{"formula": "cubic SrCaZr2O6", "sg": "Fm-3m, cubic", "xc": "MACE-MPA-0 (machine-learned potential)", "polycrystalline longitudinal elastic wave velocity vl [km/s]": 7.670, "transverse sound velocity vt of the polycrystalline aggregate [km/s]": 4.276, "Debye temperature from elastic wave velocities [K]": 580.0}
{"formula": "rock-salt SnSe", "sg": "Fm-3m", "xc": "GGA-PBE", "polycrystalline longitudinal elastic wave velocity vl [km/s]": 3.866, "transverse sound velocity vt of the polycrystalline aggregate [km/s]": 2.244, "Debye temperature from elastic wave velocities [K]": 245.1, "experimental value": "SnSe (Pnma): transverse speed of sound = 1250 m/s, or 1.25 km/s (ultrasonic pulse echo), Debye temperature = 142 K (single crystal, 300 K, from elastic constants, from sound velocities along b, ultrasonic pulse-echo); SnSe (α, Pnma): longitudinal speed of sound = 2717 m/s, or 2.717 km/s"}
{"formula": "CsCl-type CaHg", "sg": "Pm-3m, cubic", "xc": "PET-OMAD-S (machine-learned potential)", "polycrystalline longitudinal elastic wave velocity vl [km/s]": 2.968, "transverse sound velocity vt of the polycrystalline aggregate [km/s]": 1.687, "Debye temperature from elastic wave velocities [K]": 189.1}
{"formula": "cubic NbTa", "sg": "Pm-3m, cubic", "xc": "MACE-MPA-0 (machine-learned potential)", "polycrystalline longitudinal elastic wave velocity vl [km/s]": 4.016, "transverse sound velocity vt of the polycrystalline aggregate [km/s]": 1.272, "Debye temperature from elastic wave velocities [K]": 163.7, "experimental value": "NbTa (alloy, Im-3m): Debye temperature = 239 K (calorimetric, T³ term of normal-state heat capacity)"}
{"formula": "cubic MgZnGa4O8", "sg": "F-43m, cubic", "xc": "MACE-MPA-0 (machine-learned potential)", "polycrystalline longitudinal elastic wave velocity vl [km/s]": 6.897, "transverse sound velocity vt of the polycrystalline aggregate [km/s]": 3.638, "Debye temperature from elastic wave velocities [K]": 548.1}
{"formula": "Zn6MnO8", "sg": "Fm-3m", "xc": "PET-OMat-S (machine-learned potential)", "polycrystalline longitudinal elastic wave velocity vl [km/s]": 6.088, "transverse sound velocity vt of the polycrystalline aggregate [km/s]": 3.056, "Debye temperature from elastic wave velocities [K]": 463.0}
{"formula": "NaCl-type scandium bismuthide", "xc": "SevenNet-0 (machine-learned potential)", "polycrystalline longitudinal elastic wave velocity vl [km/s]": 3.123, "transverse sound velocity vt of the polycrystalline aggregate [km/s]": 1.456, "Debye temperature from elastic wave velocities [K]": 161.5}
{"formula": "cubic Ba4Sn3PbO12", "sg": "Im-3m, cubic", "xc": "SevenNet-0 (machine-learned potential)", "polycrystalline longitudinal elastic wave velocity vl [km/s]": 5.597, "transverse sound velocity vt of the polycrystalline aggregate [km/s]": 3.242, "Debye temperature from elastic wave velocities [K]": 433.0}
{"formula": "cubic lanthanum platinum bismuthide (LaPtBi)", "sg": "F-43m, cubic", "case": "keeping the DyPtBi lattice", "xc": "r²SCAN", "polycrystalline longitudinal elastic wave velocity vl [km/s]": 4.014, "transverse sound velocity vt of the polycrystalline aggregate [km/s]": 1.963, "Debye temperature from elastic wave velocities [K]": 223.8}
{"formula": "cubic CoSn", "sg": "Pm-3m, cubic", "xc": "SevenNet-l3i5 (machine-learned potential)", "polycrystalline longitudinal elastic wave velocity vl [km/s]": 4.483, "transverse sound velocity vt of the polycrystalline aggregate [km/s]": 1.646, "Debye temperature from elastic wave velocities [K]": 222.1}
{"formula": "cubic strontium plumbate (SrPbO3)", "sg": "Pm-3m, cubic", "xc": "GGA-PBE", "polycrystalline longitudinal elastic wave velocity vl [km/s]": 4.965, "transverse sound velocity vt of the polycrystalline aggregate [km/s]": 2.812, "Debye temperature from elastic wave velocities [K]": 370.9}
{"formula": "wurtzite SiGe", "sg": "P63mc, hexagonal", "xc": "GGA-PBEsol", "polycrystalline longitudinal elastic wave velocity vl [km/s]": 6.321, "transverse sound velocity vt of the polycrystalline aggregate [km/s]": 3.803, "Debye temperature from elastic wave velocities [K]": 452.4}
{"formula": "cubic KRu2S6", "sg": "Fd-3m, cubic", "xc": "MACE-MPA-0 (machine-learned potential)", "polycrystalline longitudinal elastic wave velocity vl [km/s]": 3.729, "transverse sound velocity vt of the polycrystalline aggregate [km/s]": 1.107, "Debye temperature from elastic wave velocities [K]": 133.6}
{"formula": "Ta4Co7Ge6", "sg": "Im-3m", "xc": "MACE-MPA-0 (machine-learned potential)", "polycrystalline longitudinal elastic wave velocity vl [km/s]": 5.417, "transverse sound velocity vt of the polycrystalline aggregate [km/s]": 2.978, "Debye temperature from elastic wave velocities [K]": 415.5}
{"formula": "cubic OsRhAl2", "sg": "Fm-3m, cubic", "xc": "PET-OMat-S (machine-learned potential)", "polycrystalline longitudinal elastic wave velocity vl [km/s]": 5.950, "transverse sound velocity vt of the polycrystalline aggregate [km/s]": 3.385, "Debye temperature from elastic wave velocities [K]": 469.1}
{"formula": "fcc rhodium", "xc": "GFN1-xTB (tight binding)", "polycrystalline longitudinal elastic wave velocity vl [km/s]": 5.102, "transverse sound velocity vt of the polycrystalline aggregate [km/s]": 2.722, "Debye temperature from elastic wave velocities [K]": 373.7, "experimental value": "longitudinal speed of sound = 6.194 km/s (298 K), transverse speed of sound = 3470 m/s, or 3.47 km/s, Debye temperature = 480 K (0 K)"}
{"formula": "Ga2BP3", "sg": "Cc", "xc": "LDA", "polycrystalline longitudinal elastic wave velocity vl [km/s]": 7.202, "transverse sound velocity vt of the polycrystalline aggregate [km/s]": 4.319, "Debye temperature from elastic wave velocities [K]": 560.2}
{"formula": "B2 LiPd", "xc": "MACE-MPA-0 (machine-learned potential)", "polycrystalline longitudinal elastic wave velocity vl [km/s]": 3.839, "transverse sound velocity vt of the polycrystalline aggregate [km/s]": 2.111, "Debye temperature from elastic wave velocities [K]": 294.4}
{"formula": "cubic PtCu3", "sg": "Pm-3m, cubic", "xc": "EAM (force field)", "polycrystalline longitudinal elastic wave velocity vl [km/s]": 4.134, "transverse sound velocity vt of the polycrystalline aggregate [km/s]": 1.952, "Debye temperature from elastic wave velocities [K]": 287.2}
{"formula": "WRu3", "sg": "Pm-3m", "case": "on the lattice of NbRu3", "xc": "PET-OMat-S (machine-learned potential)", "polycrystalline longitudinal elastic wave velocity vl [km/s]": 5.732, "transverse sound velocity vt of the polycrystalline aggregate [km/s]": 3.237, "Debye temperature from elastic wave velocities [K]": 436.2}
{"formula": "cubic perovskite BaMoO3", "sg": "Pm-3m, cubic", "xc": "CHGNet 0.3.0 (machine-learned potential)", "polycrystalline longitudinal elastic wave velocity vl [km/s]": 4.718, "transverse sound velocity vt of the polycrystalline aggregate [km/s]": 1.812, "Debye temperature from elastic wave velocities [K]": 251.8}
{"formula": "cubic zinc oxide (ZnO)", "sg": "Fm-3m, cubic", "case": "keeping the NiO lattice", "xc": "rigid-ion Morse (force field)", "polycrystalline longitudinal elastic wave velocity vl [km/s]": 6.582, "transverse sound velocity vt of the polycrystalline aggregate [km/s]": 3.820, "Debye temperature from elastic wave velocities [K]": 602.5, "experimental value": "unstrained ZnO (P63mc): longitudinal speed of sound = 6340 m/s, or 6.34 km/s, transverse speed of sound = 2835 m/s (ceramic, microwave sintered, extrapolated to zero porosity, ultrasonic velocity), Debye temperature = 414 K (calorimetric, T→0 limit from published cryogenic heat capacities)"}
{"formula": "orthorhombic Al3P2As", "sg": "Imm2, orthorhombic", "xc": "PBEsol+D3", "polycrystalline longitudinal elastic wave velocity vl [km/s]": 7.010, "transverse sound velocity vt of the polycrystalline aggregate [km/s]": 3.894, "Debye temperature from elastic wave velocities [K]": 466.4}
{"formula": "cubic NbMnCoGa", "sg": "F-43m, cubic", "xc": "SevenNet-l3i5 (machine-learned potential)", "polycrystalline longitudinal elastic wave velocity vl [km/s]": 4.321, "transverse sound velocity vt of the polycrystalline aggregate [km/s]": 1.436, "Debye temperature from elastic wave velocities [K]": 204.5}
{"formula": "cubic Eu3CdO4", "sg": "Pm-3m, cubic", "xc": "MACE-MPA-0 (machine-learned potential)", "polycrystalline longitudinal elastic wave velocity vl [km/s]": 4.533, "transverse sound velocity vt of the polycrystalline aggregate [km/s]": 2.590, "Debye temperature from elastic wave velocities [K]": 341.6}
{"formula": "cubic WRu2Al", "sg": "Fm-3m, cubic", "xc": "MACE-MPA-0 (machine-learned potential)", "polycrystalline longitudinal elastic wave velocity vl [km/s]": 5.855, "transverse sound velocity vt of the polycrystalline aggregate [km/s]": 2.648, "Debye temperature from elastic wave velocities [K]": 366.8}
{"formula": "cubic Mo6GaSb", "sg": "Pm-3, cubic", "xc": "PET-OMAD-S (machine-learned potential)", "polycrystalline longitudinal elastic wave velocity vl [km/s]": 6.214, "transverse sound velocity vt of the polycrystalline aggregate [km/s]": 3.478, "Debye temperature from elastic wave velocities [K]": 462.3}
{"formula": "cubic PtCd2", "sg": "Fm-3m, cubic", "case": "keeping the PtGa2 lattice", "xc": "MACE-MPA-0 (machine-learned potential)", "polycrystalline longitudinal elastic wave velocity vl [km/s]": 4.599, "transverse sound velocity vt of the polycrystalline aggregate [km/s]": 1.069, "Debye temperature from elastic wave velocities [K]": 138.6}
{"formula": "cubic Mg4TeSe3", "sg": "P-43m, cubic", "xc": "PET-OMAD-S (machine-learned potential)", "polycrystalline longitudinal elastic wave velocity vl [km/s]": 4.061, "transverse sound velocity vt of the polycrystalline aggregate [km/s]": 1.779, "Debye temperature from elastic wave velocities [K]": 197.3}
{"formula": "cubic perovskite potassium magnesium fluoride", "xc": "GGA-PBE", "polycrystalline longitudinal elastic wave velocity vl [km/s]": 6.428, "transverse sound velocity vt of the polycrystalline aggregate [km/s]": 3.788, "Debye temperature from elastic wave velocities [K]": 527.6, "experimental value": "longitudinal speed of sound = 6.683 km/s (cubic perovskite, 298 K, Hill average of single-crystal elastic constants, ultrasonic pulse), transverse speed of sound = 3.938 km/s (perovskite, single crystal, 298 K, Hill average of single-crystal constants, ultrasonic pulse), Debye temperature = 557 K (perovskite, single crystal, 298 K, from elastic constants, from Hill average velocities, ultrasonic pulse)"}
{"formula": "fcc iridium", "xc": "SevenNet-l3i5 (machine-learned potential)", "polycrystalline longitudinal elastic wave velocity vl [km/s]": 4.859, "transverse sound velocity vt of the polycrystalline aggregate [km/s]": 2.365, "Debye temperature from elastic wave velocities [K]": 324.0, "experimental value": "longitudinal speed of sound = 5.38 km/s (298 K), transverse speed of sound = 3.05 km/s (fcc), Debye temperature = 420 K (cubic)"}
{"formula": "cubic perovskite potassium manganese fluoride", "sg": "Pm-3m, cubic", "xc": "MACE-MPA-0 (machine-learned potential)", "remark": "not the ground state", "polycrystalline longitudinal elastic wave velocity vl [km/s]": 5.543, "transverse sound velocity vt of the polycrystalline aggregate [km/s]": 3.061, "Debye temperature from elastic wave velocities [K]": 406.0, "experimental value": "longitudinal speed of sound = 5.62 km/s (perovskite structure, polycrystal), transverse speed of sound = 3.08 km/s (perovskite structure, polycrystal), Debye temperature = 418 K (295 K, from elastic constants)"}